Crystal	Space group	Theory	Cell volume per atom [Å^3/atom]	experiment
Cu2 Ni1 O5 Si1	C2/m	PET-OMat-S (machine-learned potential)	11.6	-
Ba1 Mg1 Pb1	P4/nmm	DFT-HSE06	34.2	-
Al1 As1 Ga2 In1 P3	Pm	GFN1-xTB (tight binding)	23.0	-
YAM (yttrium aluminum monoclinic)	-	DFT (LDA)	13.0	volume = 13.60 Å³/atom (293 K, diffraction)